Task: estimate the HSE06@PBE result for Zn2SSe [P3m1] (+2% biaxial strain in the (0001) plane).
Answer: calculated band gap 2.52 eV

Task: estimate the PBE result for ZrHfAl₄C₅ [#160].
Answer: volume 12.0 Å³/atom

Task: estimate the PET-OMat-S (machine-learned potential) result for Hg5STe4 [R3m].
Answer: elastic constant C44 12.20 GPa, Poisson's ratio (Hill average) 0.324, longitudinal speed of sound in a polycrystal 2.660 km/s, transverse speed of sound in a polycrystal 1.357 km/s and elastic Debye temperature 138.5 K

Task: estimate the MACE-MPA-0 (machine-learned potential) result for In2GaB2Sb5 [Imm2] (remark: without LO-TO splitting).
Answer: highest zone-center phonon 445 cm-1

Q: What does PET-OMAD-S+D3(BJ) (machine-learned potential) give for SnHf₂GeO₈ [#71] (+1% isotropic strain within the (100) plane)?
A: The energy relative to the unstrained cell is 2.493 meV/atom and the mean in-plane stress, positive in tension is 3.464 GPa.

Q: What does SevenNet-l3i5 (machine-learned potential) give for RuIr [Pm-3m]?
A: The volume is 14.3 Å³/atom.

Task: estimate the PBE result for NbTaTi2Si4 [Pmm2] (remark: doubtful: it includes the strain energy of another functional's geometry).
Answer: formation energy -0.42 eV/atom

Task: estimate the LDA result for orthorhombic CuSrO₂.
Answer: calculated band gap 0.00 eV
When it is measured, the optical gap is 1.42 eV (roughly, for light polarised along the Cu–O chains, at 300 K, by optical absorption and photoreflectance, on a single crystal).

Task: estimate the r2SCAN+D3(BJ) result for YBa2Cu3O7 [Pmmm].
Answer: density of states within about 0.4 eV of the Fermi level 0.247 states/eV per atom

Q: What does r2SCAN+D3(BJ) give for wurtzite AlAs [#186]?
A: The calculated band gap is 2.12 eV.
When AlAs (F-43m) is measured, the band gap is 2.16 eV (298 K).

Task: estimate the LDA result for HfSiC2 [R3m] (+2.25% shear strain between [11-20] and [1-100]).
Answer: lowest optical phonon at the zone centre (negative if imaginary) 122.8 cm⁻¹

Task: estimate the PBE result for ZnTe [F-43m] (remark: without LO-TO splitting).
Answer: highest zone-center phonon 168 cm-1
In the lab, it shows a highest zone-centre phonon of 177 cm⁻¹ (zinc blende, single crystal, 300 K, off-resonance Raman).

Task: estimate the HSE06 result for CdPb₃SSe₃ [#160] (+2% isotropic strain within the (0001) plane).
Answer: calculated smallest direct gap 0.871 eV

Q: What does MACE-MPA-0 (machine-learned potential) give for ZnPtZr₄ [#12] (+2% isotropic strain within the (001) plane)?
A: The energy relative to the unstrained cell is 8.375 meV/atom and the mean in-plane stress, positive in tension is 3.136 GPa.

Q: What does PBE give for CuW [#129] (+1.6% isotropic strain within the (100) plane)?
A: The density of states within about 0.2 eV of the Fermi level is 0.580 states/eV per atom and the mean Fermi velocity is 3.730 10⁵ m/s.

Q: What does SevenNet-l3i5 (machine-learned potential) give for SrTi2ZrO6 [P4/mmm]?
A: The volume is 11.7 Å³/atom.

Q: What does PBE give for RbYCr2O6 [P4/mmm] (spins ferromagnetic)?
A: The magnetic moment is 0.40 μB/atom.

Task: estimate the mBJ result for TaCrO₄ [#109] (ferromagnetic order).
Answer: magnetic moment 0.50 μB/atom

Task: estimate the PET-OMAD-S (machine-learned potential) result for KLaTi2O6 [Amm2] (+1% biaxial strain in the (001) plane, other dimensions held).
Answer: energy relative to the unstrained cell 2.767 meV/atom and mean in-plane stress, positive in tension 3.637 GPa

Task: estimate the LAK result for Ba2FeTaO6 [P4/mmm].
Answer: calculated band gap 0.00 eV

Task: estimate the PBE result for MnFeBiSrO₆ [#146].
Answer: volume 12.1 Å³/atom

Task: estimate the AM05 result for Al₅Nb [#182] (uniaxial [0001] strain of -0.8%) (remark: doubtful: the average over energy may be far from the value at the Fermi level itself, and can even change the other way).
Answer: density of states within about 0.4 eV of the Fermi level 0.495 states/eV per atom

Task: estimate the PBEsol result for Ge₅SiN₈ [#216] (uniaxial [111] strain of +1.5%).
Answer: calculated band gap 1.82 eV

Q: What does LDA give for InCu₄Fe₃ [#47]?
A: The magnetic moment is 0.86 μB/atom.